DFT results

NbAs2 in I4/mmm was studied in LDA, where its ρ equals 8.344 g/cm³, its average nearest-neighbor distance equals 2.736 Å, its lattice parameter a equals 3.384 Å, its lattice parameter c equals 8.438 Å and its mean As-site bond distance (CN = 10) equals 2.788 Å. In the lab, NbAs2 (monoclinic, C2/m) shows a density of 7.41 g/cm³.

A free-standing 2D crystal of S8SnTi3 was studied in HSEsol, where its E_vac − E_VBM equals 6.70 eV.

Within HSE06@PBE, rutile-type beryllium difluoride in P42/mnm is found to have a calculated lowest direct bandgap of 11.53 eV.

Within SevenNet-l3i5 (machine-learned potential), NiPb3Te4 in R3m (remark: doubtful: it includes the strain energy of another functional's geometry) is found to have an enthalpy of formation of -0.14 eV per atom.

CuS2Sc in P3m1 was studied in RPBE, where its atomic volume equals 19.1 Å³ per atom. Experimentally, it has a volume of 18.40 Å³/atom (diffraction).

LuO3Y in P3m1 was studied in PBE, where its ε(0) equals 21.3.

Within PBEsol, AlGaIn2O6 in Cm (-3% [010] uniaxial strain) is found to have an E(ε) − E(0) of 8.201 meV atom⁻¹, a longitudinal stress in uniaxial tension (+) or compression (−) of -7.409 GPa and a hole effective mass mh* harmonically averaged over directions of 2.622 m_0.

HfMoN2 in P-3m1 was studied in WC, where its average band velocity magnitude at EF equals 3.925 10⁵ m/s.